* InSb3S6 (P21/m, monoclinic): r2SCAN+rVV10 formation enthalpy -0.42 eV/atom
* ZnZr8N4 (I4/m, tetragonal): DFT-r2SCAN formation enthalpy -1.25 eV/atom
* In2Pb3Bi2 (Pnnm, orthorhombic): r2SCAN+rVV10 formation enthalpy 0.09 eV/atom
* Mg2GaSbN4 (Pc, monoclinic): r2SCAN+rVV10 calculated direct gap E_g^dir 2.13 eV
* La2Al2Pb3 (C2/m, monoclinic): DFT-r2SCAN V/N 29.1 Å3/atom
* NaBC (P63/mmc, hexagonal): fully quasi-harmonic phonons in HSE06 (with r2SCAN's k-mesh correction) HSE06 fully quasi-harmonic mean linear CTE at 300 K 8.8 10⁻⁶/K
* MgRh2S4 (Fd-3m), (100) surface, another cut: DFT-r2SCAN (remark: may be polar) surface energy σ 1.05 J/m2
* TaCoP (Pnma, orthorhombic), (210) surface: DFT-r2SCAN surface energy σ 1.96 J/m2
* Li2Sr2Mg15 (R-3m): DFT-r2SCAN energy width of the hyperbolic regime 0.00 eV, chroma C* 1, lightness in CIE L*a*b* colour space 91.2, color coordinate a* -1, CIE b* 0.0, minimum plasma energy over polarizations 3.74 eV
* TlGaSe2 (I4/mcm): r2SCAN+rVV10 density 6.94 g/cm^3, energy relative to competing phases -81 meV per atom, crystal binding energy relative to isolated atoms 3.37 eV/atom; vs expt.: density = 6.72 g/cm³ (TlSe type, high-pressure form II, directly measured density)
* Sc2Ti2N3 (C2/m, monoclinic): r2SCAN+DMFT at 600 K with no U on the anions DMFT optical spectral weight below 0.5 eV relative to band theory 98 %, DMFT luminous transmittance of a 10 nm thick metallic film 34 %, share of incident solar energy absorbed by a flat surface in DMFT 50.2 %, α(5000 nm) from DMFT 24.4 per μm, R(5000 nm) from DMFT 84 %, paramagnetic gap from the DMFT optics calculation 0.0 eV
* Ag3BO3 (R-3c, rhombohedral): r2SCAN+rVV10 V/N 13.2 Å3/atom; vs expt.: volume = 13.59 Å³/atom (diffraction)
* defect chalcopyrite ZnGa2Te4, temperature: 300, mass of: Zn, mass: 300.0: Boltzmann equation in r2SCAN, with Zn's mass set to 300 off-diagonal share of the phonon thermal conductivity at 300 K from r2SCAN Boltzmann transport with one atomic species assigned a different mass 1.00 %, Γ_4ph/Γ_total of heat-carrying phonons at 300 K (r2SCAN, BTE, mass of one element changed) 7.0 %, phonon MFP at 50% κ_L accumulation at 300 K from the r2SCAN BTE with the atomic mass of one element modified 117.1 nm, BTE-calculated LTC along the a axis at 300 K using r2SCAN with one element assigned a different mass 3.43 W/m·K, b-axis lattice thermal conductivity at 300 K (BTE, r2SCAN) with the atomic mass of one element changed 3.43 W/m·K, κ_ph ∥ c (300 K, phonon BTE, DFT-r2SCAN, modified mass for one element) 3.27 W/m·K
* SrIn2Se4 (Fddd), (121) surface: r2SCAN+rVV10 surface energy σ 0.51 J/m2
* CaGa2O4 (P21): r2SCAN+rVV10 static relative permittivity 9.4; vs expt.: CaGa2O4 (phase not stated): static permittivity = 10.6 (ceramic, microwave frequency, sintered at 1275 C)
* 15R-ZnS, (11-20) surface: r2SCAN+rVV10 ionization potential (IP) 6.40 eV; vs expt.: ZnS (phase not stated): ionisation energy = 7.6 eV